Within RPBE, NiCo2Ti3Si3 (Amm2) (+2.25% biaxial strain parallel to (001)) is found to have a calculated band gap of 0.00 eV.
Ga5InAs6 (Cm) was studied in PBEsol, where its volumetric mass density equals 5.359 g/cm^3, its ⟨dNN⟩ equals 2.461 Å, its a-axis length equals 15.06 Å, its cell length b equals 4.040 Å, its unit cell dimension c equals 9.664 Å and its ∠(a, c) of the conventional cell equals 105.8 °.
w-BN (+0.75% biaxial strain parallel to (0001)) was studied in mBJ, where its hole effective mass (harmonic mean over directions) equals 0.720 m_0.
V2Sr3O8 (R-3m) (+1.2% [0001] uniaxial strain) was studied in MACE-MPA-0 (machine-learned potential), where its elastic strain energy equals 0.901 meV/atom and its uniaxial stress σ (positive in tension) equals 1.625 GPa.
Ag3Co3Sn2 (R3m) was studied in PBE, where its atomic volume equals 15.9 A^3/atom.
Within PBEsol, NiAs-type MnSe (P63/mmc) (+3% biaxial strain in the (0001) plane, other dimensions held) is found to have a magnetic moment per atom of 0.00 μB per atom.
Ga4PAs3 (Amm2) (+3.6% [100] uniaxial strain) was studied in SevenNet-l3i5 (machine-learned potential), where its elastic strain energy equals 7.762 meV/atom and its uniaxial stress σ (positive in tension) equals 3.033 GPa.
2H-CuInO2 (P63/mmc) (-2.4% biaxial strain in the (0001) plane) was studied in PBEsol, where its wavenumber of the lowest-lying optical phonon at the Brillouin zone centre (negative if imaginary) equals 36.77 cm-1.
GeSi3O8 (P3) was studied in LDA (remark: doubtful: it includes the strain energy of another functional's geometry), where its formation energy equals -2.70 eV atom⁻¹.
Within WC, W4NbTa (F-43m) (remark: doubtful: it includes the strain energy of another functional's geometry) is found to have a formation energy of 0.10 eV atom⁻¹.
In experiments on Cu (Fm-3m), the C44 is 75.42 GPa (295 K, reviewed average of published adiabatic measurements), the Poisson's ratio is 0.35 (298 K), the longitudinal speed of sound is 4700 m/s (mean value), the transverse speed of sound is 2.25 km/s (torsion wave in bar) and the Debye temperature is 315 K (fcc). Within PBEsol, Cu is found to have a c44 of 91.37 GPa, a Poisson's ratio νH in the Hill approximation of 0.342, a longitudinal sound velocity vl (polycrystalline) of 5.131 km s⁻¹, a transverse wave speed cT in a polycrystalline solid of 2.515 km s⁻¹ and a Debye temperature from elastic wave velocities of 373.2 K.
Al5Ta (P6322) was studied in r²SCAN, where its formation energy equals -0.19 eV atom⁻¹.
Ti2MoN3 (P-3m1) was studied in LDA (VWN), where its density of electronic states g(E) within roughly 0.2 eV on either side of the Fermi level equals 0.508 states/eV per atom.
BiRh (P63/mmc) (using the PtBi cell parameters) was studied in PBEsol, where its density of electronic states g(E) within roughly 0.2 eV on either side of the Fermi level equals 1.021 states/eV per atom and its ⟨vF⟩ equals 4.598 10⁵ m/s.
Within PBE, NiBiO3 (R3c) is found to have a formation energy of -0.96 eV atom⁻¹.
Experimentally, InTe (tetragonal TlSe-type, I4/mcm) has a band gap of 0.4 eV (77 K, scanning tunnelling spectroscopy). Within PW91, InTe (P63/mmc) is found to have a calculated band gap of 0.00 eV.
A two-dimensional (2D) nanosheet of TiHfSe6 was studied in PBE (remark: doubtful), where its workfunction equals 5.11 eV.
Within PBEsol, Li4Y3GaSe8 (R3m) (remark: doubtful) is found to have a hole effective mass (harmonic mean over directions) of 1.301 m_0.
Ta2SnMnO8 (C2/m) was studied in B3LYP, where its magnetic moment per atom equals 0.42 μB per atom.
Within PBE, tetragonal KSbF6 (P42/mcm) is found to have an atomic volume of 18.4 A^3/atom.
rock-salt GeSe (Fm-3m) was studied in PBE, where its longitudinal sound velocity vl (polycrystalline) equals 4.599 km s⁻¹, its transverse wave speed cT in a polycrystalline solid equals 2.822 km s⁻¹ and its Debye temperature from elastic wave velocities equals 328.0 K.
Li2FeTe2 (P-4m2) (spins ferromagnetic) was studied in HSE06, where its largest atomic spin magnetic moment equals 3.592 μ_B.
V2NiS4 (C2/m) (+3.38% [100]/[010] shear strain) was studied in PBEsol, where its density of electronic states g(E) within roughly 0.2 eV on either side of the Fermi level equals 0.784 states/eV per atom.
Within PET-OMAD-S (machine-learned potential), SiIn (I-4m2) is found to have an atomic volume of 20.7 A^3/atom.
Within PBE, ZnPdMg2 (P4/mmm) (remark: without LO-TO splitting) is found to have a top zone-centre optical mode of 301 cm-1.
Within r²SCAN, ZnHgSTe (R3m) is found to have an a-axis length of 4.205 Å, a unit cell dimension c of 21.27 Å, a volumetric mass density of 6.509 g/cm^3 and a ⟨dNN⟩ of 2.540 Å.
SiGe (Cm) (under biaxial strain of -3% in the (010) plane, other dimensions fixed) was studied in PBEsol, where its ⟨dNN⟩ equals 2.342 Å, its shortest Si–neighbor distance in the first coordination shell equals 2.310 Å and its distance from Si to its farthest first-shell neighbor equals 2.372 Å.
When unstrained AlAs (zincblende, F-43m) is measured, the static permittivity is 10.1 (300 K). AlAs (-4.5% biaxial strain parallel to (110)) was studied in PBEsol, where its static εr equals 11.3.
Within PBEsol, HfO2 (P42/nmc) (pressure: 8 GPa) (remark: doubtful) is found to have a ⟨dNN⟩ of 2.074 Å.
SnRu2CaO6 (R32) was studied in PBE, where its volumetric mass density equals 6.416 g/cm^3, its ⟨dNN⟩ equals 2.068 Å, its a-axis length equals 5.605 Å, its unit cell dimension c equals 13.04 Å and its mean Sn-site bond distance (CN = 3) equals 2.268 Å.
Within AM05, Ta3Ti3C4Si2 (P3m1) (under biaxial strain of +4.5% in the (10-10) plane, other dimensions fixed) is found to have a density of electronic states g(E) within roughly 0.4 eV on either side of the Fermi level of 0.420 states/eV per atom.
Within LDA, V3ZrSe6Te2 (Pm) (on the lattice of Hf3ZrSe6Te2) is found to have a density of electronic states g(E) within roughly 0.4 eV on either side of the Fermi level of 0.748 states/eV per atom, a spin polarization around the Fermi energy of 57.87 % and a largest atomic spin magnetic moment of 1.352 μ_B.